Calculated properties

Crystal, Space group, Case, Theory, Remark, Result, expt.
Pb3ZnSeTe3, Cm, -, vdW-DF-cx, doubtful: it includes the strain energy of another functional's geometry, heat of formation -0.35 eV atom⁻¹, -
Rh5Ni, P4/mmm, +2% [001] uniaxial strain, MACE-MPA-0 (machine-learned potential), -, lowest zone-centre optic mode frequency (negative when imaginary) 90.01 cm^-1, -
Zn5InGe, P4/mmm, -, DFT (LDA), doubtful: it includes the strain energy of another functional's geometry, heat of formation 0.16 eV atom⁻¹, -
Pd8Al, I4/mmm, -, HSE12, -, calculated energy band gap 0.00 eV, -
Cs2BaMnBr6, P-3m1, -, B1WC, -, calculated energy band gap 4.18 eV, -
CuAgGa2Br8, C2, pressure: 6 GPa, DFT-r2SCAN, -, lattice parameter a 7.510 Å; cell length b 10.31 Å; c 7.616 Å; ρ_calc 5.348 g/cm³; shortest Ag–X distance (X in the first shell) 2.552 Å; largest Ag–ligand distance in the first coordination shell 2.581 Å, -
Ba2ZrTiO6, Fm-3m, -, DFT-r2SCAN, without LO-TO splitting, highest-frequency Γ mode without LO–TO splitting 780 cm^-1, -
TiTaAl2, Cmmm, -, DFT-PBEsol, -, calculated energy band gap 0.00 eV, -
LiAt, F-43m, -, PET-MAD-S 1.6 (machine-learned potential), without LO-TO splitting, highest-frequency Γ mode without LO–TO splitting 218 cm^-1, -
ScZn3GaSe6, R3m, -, MACE-MPA-0 (machine-learned potential), without LO-TO splitting, highest-frequency Γ mode without LO–TO splitting 283 cm^-1, -
Al4AsSbBi2, P2/m, -, DFT (LDA), -, average volume per atom 22.5 Å³/atom, -
Al2Ga2P3As, P3m1, -, DFT-r2SCAN, -, average volume per atom 21.0 Å³/atom, -
CsAgS, P-6m2, -, MACE-MPA-0 (machine-learned potential), -, bulk elastic modulus 26 GPa, -
Ti2Nb3N5, P-6m2, -, WC, -, calculated energy band gap 0.00 eV, -
CdHe2SnF6, Fm-3m, -, DFT-PBEsol, -, bulk elastic modulus 73 GPa, -
PtAu2Zn, P4/mmm, -, MACE-MPA-0 (machine-learned potential), without LO-TO splitting, highest-frequency Γ mode without LO–TO splitting 152 cm^-1, -
BaSrZnP2, Cmc2_1, -, PBE0, -, calculated energy band gap 2.00 eV, -
Hf2N2O, I4/mmm, -, DFT-PBEsol, -, average volume per atom 17.0 Å³/atom, -
Zr3C2N, I4/mmm, -, DFT-r2SCAN, -, heat of formation -1.42 eV atom⁻¹, -
cubic NO2, Im-3, -, r²SCAN+D3(BJ), without LO-TO splitting, highest-frequency Γ mode without LO–TO splitting 1799 cm^-1, highest zone-centre phonon = 1724 cm⁻¹ (Raman)
CsRb2Ir3Te6, Cm, -, DFT-PBEsol, -, Debye temperature Θ_D from the average sound velocity 198.5 K, -
ZrTiSnS6, P3m1, +2% [11-20] uniaxial strain, HSE06+D3(BJ), without LO-TO splitting, highest-frequency Γ mode without LO–TO splitting 388 cm^-1, -
Sb2O2S, Pnnm, -, DFT-r2SCAN, -, ρ_calc 5.869 g/cm³; average nearest-neighbor distance ⟨d_NN⟩ 2.164 Å; lattice parameter a 4.192 Å; cell length b 11.22 Å; c 3.702 Å; average Sb-site bond length (4 nearest neighbors) 2.325 Å, -
Ta2NbV2N5, P3m1, -, PET-OMAD-S (machine-learned potential), -, modulus of rigidity (Hill average) 212.5 GPa; Young's modulus (Voigt–Reuss–Hill average) 519.2 GPa; C11 568.6 GPa; C12 164.5 GPa; C13 151.1 GPa; C33 741.7 GPa, -
NaLi2MoF6, R-3, -1.5% [0001] uniaxial strain, optB88-vdW, -, max. atomic spin moment m_s 2.537 μ_B, -
NbCr3, Immm, -, DFT-PBEsol, -, aggregate shear-wave velocity V_S 3.425 km s⁻¹; Debye temperature Θ_D from the average sound velocity 488.7 K, -
Al5P2Sb3, C2, -, DFT-r2SCAN, -, "ε_∞ (isotropic average) 9.361; n_avg (long-wavelength limit, mean over directions) 3.060", -
Cd2Ge2AsP3, C2, -, DFT-HSE06, -, heat of formation -0.16 eV atom⁻¹, -
In2AlGa2P4As, Cm, -, DFT-PBEsol, -, bulk elastic modulus 74 GPa, -
TiAuAl2, P4/mmm, -, MACE-MPA-0 (machine-learned potential), without LO-TO splitting, highest-frequency Γ mode without LO–TO splitting 286 cm^-1, -
Hf2InGa, P4/mmm, -, DFT-r2SCAN, doubtful, Fermi-surface average of v_F 4.646 10⁵ m/s, -
Cu2Ga2Se3S, C2, pressure: 4 GPa, B1WC, -, "calculated direct gap E_g,dir 1.746 eV", "CuGaS0.5Se1.5 (alloy, I-42d) at ambient pressure: band gap = 1.87 eV (experimental value quoted from Samanta)"